Computed values

crystal	symmetry	case	expt.	functional	calculated band gap [eV]
monoclinic AlGaO3	C2/m	(100) surface, 17.7 Å film	AlGaO3 (alloy, R-3c): band gap = 6.45 eV (film, XPS energy-loss onset)	HSE06@PBE	5.04